Simulation summary

1. H₂HgNCl in Pmma, +1% uniaxial strain along [010], other dimensions held: r²SCAN+D3(BJ) lowest optical phonon at the zone centre (negative if imaginary) 44.52 cm⁻¹
2. Ta₂HfSi₃C₆ in P3m1: DFT (r2SCAN) lowest optical phonon at the zone centre (negative if imaginary) 37.67 cm⁻¹
3. Kr in Pm-3n: optPBE-vdW lowest optical phonon at the zone centre (negative if imaginary) 18.55 cm⁻¹
4. HfTi2Ga in P4/mmm: DFT (PBEsol) lowest optical phonon at the zone centre (negative if imaginary) 146.2 cm⁻¹, resistivity from phonons at 300 K (in the basal plane) 39.15 μΩ cm, resistivity from phonons at 300 K (along c) 36.56 μΩ cm, electron-phonon coupling constant λ 0.442, electrons' mean free path at 300 K 3.457 nm
5. Na₄AuIBrCl in P2/m, +1.6% uniaxial strain along [001]: DFT (PBEsol) lowest optical phonon at the zone centre (negative if imaginary) 30.07 cm⁻¹, mean electronic relative permittivity 3.787, long-wavelength refractive index (mean over directions) 1.946
6. InAlPAs in Pmm2: DFT (r2SCAN) lowest optical phonon at the zone centre (negative if imaginary) 85.57 cm⁻¹, mean lattice thermal conductivity at 300 K 30.65 W/(m K), mean lattice thermal conductivity at 300 K with a single isotope of each element 30.75 W/(m K)
7. Ca₂PF in Pmmn: MACE-MPA-0 (machine-learned potential) lowest optical phonon at the zone centre (negative if imaginary) 90.91 cm⁻¹
8. CsLiCd₃O₄ in Cm: hybrid DFT (HSE06) lowest optical phonon at the zone centre (negative if imaginary) 50.33 cm⁻¹
9. Rb₂Li₂MgZnSe₄ in C222: DFT (r2SCAN) lowest optical phonon at the zone centre (negative if imaginary) 58.22 cm⁻¹, mean electronic relative permittivity 4.192, long-wavelength refractive index (mean over directions) 2.047
10. 2H-SiC in P63mc, +1.2% shear strain between [11-20] and [1-100]: Tersoff (force field) lowest optical phonon at the zone centre (negative if imaginary) 343.0 cm⁻¹
11. Cu2ZnSnS4 in I-4, -1.5% uniaxial strain along [001]: DFT (PBEsol) lowest optical phonon at the zone centre (negative if imaginary) 75.76 cm⁻¹
12. SrLaO₄ in Cm: HSEsol lowest optical phonon at the zone centre (negative if imaginary) -284.9 cm⁻¹
13. PdNi₂Ga in P4/mmm, on the lattice of PdNi2Al: hybrid DFT (HSE06) lowest optical phonon at the zone centre (negative if imaginary) 115.0 cm⁻¹
14. Sr₂ZnPbS₄ in P2/m: PET-OMAD-S (machine-learned potential) lowest optical phonon at the zone centre (negative if imaginary) -98.89 cm⁻¹
15. 2H-tungsten diselenide, +4.5% shear strain between [11-20] and [0001]: rVV10 lowest optical phonon at the zone centre (negative if imaginary) 17.29 cm⁻¹, mean lattice thermal conductivity at 300 K 29.35 W/(m K), lattice thermal conductivity across the c axis at 300 K 43.06 W/(m K), mean lattice thermal conductivity at 300 K with a single isotope of each element 31.35 W/(m K); vs measured: unstrained WSe2 (P63/mmc): thermal conductivity 40 W/(m K) (in the basal plane, 295 K, time-domain thermoreflectance)
16. Bi₄S₄I₃Cl in Cm, on the lattice of Bi4Se4I3Cl: r²SCAN+D3(BJ) lowest optical phonon at the zone centre (negative if imaginary) 12.58 cm⁻¹
17. Hf2SnTiO8 in Cmm2: DFT (r2SCAN) lowest optical phonon at the zone centre (negative if imaginary) 91.77 cm⁻¹, mean electronic relative permittivity 4.813, long-wavelength refractive index (mean over directions) 2.194
18. TiHfTaGe6 in P2, at 4.5 GPa: DFT (r2SCAN) lowest optical phonon at the zone centre (negative if imaginary) 87.00 cm⁻¹
19. Ti4SnGeAs2Te4 in I-42m, at 4.5 GPa: r²SCAN+D3(BJ) lowest optical phonon at the zone centre (negative if imaginary) 73.82 cm⁻¹
20. trigonal barium disilicide in P3̄m1, +2.4% uniaxial strain along [0001]: DFT (PBEsol) lowest optical phonon at the zone centre (negative if imaginary) 138.2 cm⁻¹
21. LaCu₂BiO₂Se₂ in P4mm: DFT-LDA lowest optical phonon at the zone centre (negative if imaginary) 48.97 cm⁻¹
22. CsCu₃Se₂ in P3̄m1: vdW-DF3-opt2 lowest optical phonon at the zone centre (negative if imaginary) 61.84 cm⁻¹
23. InAl₄N₂As₃ in I4̄m2: hybrid DFT (HSE06) lowest optical phonon at the zone centre (negative if imaginary) 49.93 cm⁻¹
24. GaAl₃As₃Sb in Cm, -1.5% biaxial strain in the (100) plane, other dimensions held: SevenNet-l3i5 (machine-learned potential) lowest optical phonon at the zone centre (negative if imaginary) 57.58 cm⁻¹